Calculated properties

Within r2SCAN+U, TlFeI₃ in Pnma is found to have a total magnetic moment per atom of 0.0 μ_B/atom.
Ni5CuGa2 in R-3m was studied in r²SCAN, where its formation energy equals -0.2 eV per atom.
BaCo₂O₄ in Cmc2₁ was studied in HSE, where its cell volume per atom equals 15 Å³/atom.
Within r2SCANh, KNa₂BN₂ in I4/mmm is found to have a cell volume per atom of 15 Å³/atom.
Within r²SCAN, LiNbTeO₆ in R3 is found to have a total magnetic moment per atom of 0.0 μ_B/atom.
Within r2SCAN+rVV10, chlorine oxide trifluoride (ClOF₃) in P2₁/c is found to have a cell volume per atom of 14 Å³/atom.
FeCoP3S in P21 was studied in r²SCAN, where its density ρ equals 5.08 g/cc, its energy relative to the most stable decomposition products equals 40 meV atom⁻¹ and its cohesive energy equals 4.23 eV per atom.
Within r²SCAN, Li2IrSn in F-43m is found to have a density ρ of 8.89 g/cc, an energy relative to the most stable decomposition products of -24 meV atom⁻¹, a cohesive energy of 3.81 eV per atom and a D(EF) of 0.37 per eV per atom.
Within HSE, Ag₂GaAlTe₄ in I4̄ is found to have a calculated Eg (direct) of 1.59 eV.
CsTaS₃ in P6₃mc was studied in r2SCAN+rVV10, where its total magnetic moment per atom equals 0.0 μ_B/atom.
CsZn₄AsP₂ in P4/mmm was studied in HSE, where its cell volume per atom equals 23 Å³/atom.
LiBaSb in P6₃/mmc was studied in HSEsol, where its calculated Eg (direct) equals 1.35 eV, its density ρ equals 4.76 g/cc and its energy relative to the most stable decomposition products equals -68 meV atom⁻¹.
Gd₂GaGe₂ in P4/mbm was studied in r²SCAN, where its maximum local magnetic moment equals 7.11 μ_B, its μ_0M_s equals 0.00 T, its absolute value of the spin polarization at EF equals 0.0 % and its lowest energy among non-FM spin configurations, referenced to FM equals -24.9 meV per magnetic atom.
Within r2SCAN+D3, ScSb₃F₁₂ in Cm is found to have a total magnetic moment per atom of 0.0 μ_B/atom.
zircon-type lutetium orthoarsenate was studied in r²SCAN, where its cell volume per atom equals 13 Å³/atom. As measured, LuAsO4 (I41/amd) has a volume of 12.53 Å³/atom (diffraction).
Within GGA-PBE, RuPd2 in P-3m1 is found to have a calculated bandgap of 0.0 eV.